DFT results

## Sr2OsH6 (Fm-3m)
r2SCAN meta-GGA results
highest zone-centre vibration of the computed cell: 1910 cm⁻¹

## Ca4NBiTe (Cmcm)
r2SCAN meta-GGA results
remark: without LO-TO splitting
top optical phonon: 447 cm-1

## In2GaB6 (R-3m)
WC results
energy of formation: 0.48 eV/atom

## Sr3SSe2 (P-3m1)
DFT (PBEsol) results
volume: 28.6 Å³/atom

## LaLu3O6 (Pmn2_1), biaxial ε∥ = +1%, (100) plane
HSE06 hybrid DFT results
theoretical band gap: 3.90 eV

## Ga2AlSb3 (I-4m2), uniaxial ε_[100] = +3.6%, ε⊥ = 0
OFR2 results
theoretical smallest direct gap: 0.330 eV

## TaNb3C2Sb2 (P3m1)
WC results
density of states within about 0.2 eV of the Fermi level: 0.532 states/eV per atom

## Ba2ZrSnO6 (Fm-3m)
r2SCAN meta-GGA results
lattice constant a: 8.337 Å
density: 6.655 g/cm³
mean distance to the nearest neighbour: 2.251 Å

## SrMgSSe (R3m)
PET-OMat-S (machine-learned potential) results
mean lattice thermal conductivity at 300 K: 2.101 W/(m K)
lattice thermal conductivity across the c axis at 300 K: 1.919 W/(m K)
lattice thermal conductivity along the c axis at 300 K: 2.464 W/(m K)
mean lattice thermal conductivity at 300 K with a single isotope of each element: 2.118 W/(m K)

## OsPt2 (P-3m1)
HSE06 hybrid DFT results
remark: without LO-TO splitting
top optical phonon: 176 cm-1

## CsLiZnO2 (I-4m2)
AFQMC results
cohesive energy: 3.571 eV/atom

## L12 Mn3Ge, +2% biaxial strain in (001), no Poisson relaxation
HSE06 hybrid DFT results
remark: doubtful
energy relative to the unstrained cell: 6.881 meV/atom
mean in-plane stress, positive in tension: 2.697 GPa

## TaPd (P4/nmm), +3% biaxial strain in the (001) plane
HSE06 hybrid DFT results
density of states within about 0.2 eV of the Fermi level: 0.358 states/eV per atom
mean Fermi velocity: 6.052 10⁵ m/s
energy relative to the unstrained cell: 27.87 meV/atom
mean in-plane stress, positive in tension: 8.991 GPa

## strontium hafnate (R-3), constrained to the CaHfO3 lattice
r2SCAN meta-GGA results
mean distance to the nearest neighbour: 2.084 Å
mean distance from the Sr site to its 6 nearest neighbours: 2.438 Å

## silver aluminate (P6_3/mmc), biaxial ε∥ = +1%, (0001) plane
PET-OMAD-S (machine-learned potential) results
energy relative to the unstrained cell: 2.397 meV/atom
mean in-plane stress, positive in tension: 3.434 GPa

## TiCuB (Cmcm), biaxial ε∥ = -0.75%, (001) plane
HSE06 hybrid DFT results
theoretical band gap: 0.00 eV

## BaCdS2O8 (R-3)
DFT (PBEsol) results
theoretical band gap: 4.56 eV

## alpha-quartz GeO2 (P3121), +0.8% uniaxial strain along [1-100]
r2SCAN meta-GGA results
lowest optical phonon at the zone centre (negative if imaginary): 119.3 cm⁻¹
mean electronic relative permittivity: 2.942
long-wavelength refractive index (mean over directions): 1.715
measured: unstrained GeO2 (P42/mnm): electronic permittivity = 4.1 (in the basal plane); unstrained GeO2 (quartz, P3121): refractive index = 1.735

## SrAu3 (R-3m)
DFT-LDA results
remark: doubtful: it includes the strain energy of another functional's geometry
energy of formation: -0.47 eV/atom

## Cu2CdZnO4 (I-42m)
HSE06 hybrid DFT results
theoretical band gap: 0.00 eV

## BaZnCd3 (I4mm), constrained to the BaZnIn3 lattice
r2SCAN meta-GGA results
lowest optical phonon at the zone centre (negative if imaginary): 49.70 cm⁻¹

## ZrSe2Br2 (C2/m), -3.6% biaxial strain in (001), no Poisson relaxation
r²SCAN+D3(BJ) results
theoretical band gap: 1.36 eV

## SrPdSb (P-6m2), uniaxially strained by +1% along [1-100]
rev-vdW-DF2 results
volume: 27.4 Å³/atom

## magnesium indium selenide (I-42m), biaxial ε∥ = +1.6%, (110) plane
HISS results
volume: 29.1 Å³/atom

## 2H-silver, applied [0001]–[11-20] shear of +2.25%
HSE12s results
lowest optical phonon at the zone centre (negative if imaginary): 67.40 cm⁻¹

## LaAgCdAs2 (P3m1)
DFT (PBEsol) results
energy of formation: -0.69 eV/atom

## KLu2NbO6 (R3)
BLYP results
volume: 14.9 Å³/atom

## HfTiPd6Zn4 (I4/mmm)
r2SCAN meta-GGA results
volume: 14.8 Å³/atom

## Ni3In2Bi (P6/mmm)
r²SCAN+rVV10 results
energy of formation: -0.08 eV/atom

## GaInBi2 (R3m)
vdW-DF3-opt1 results
density of states within about 0.2 eV of the Fermi level: 0.144 states/eV per atom

## CuPO4 (I-4)
r²SCANh results
theoretical band gap: 1.25 eV

## MgTiTeO6 (P312)
HSEsol results
remark: without LO-TO splitting
top optical phonon: 725 cm-1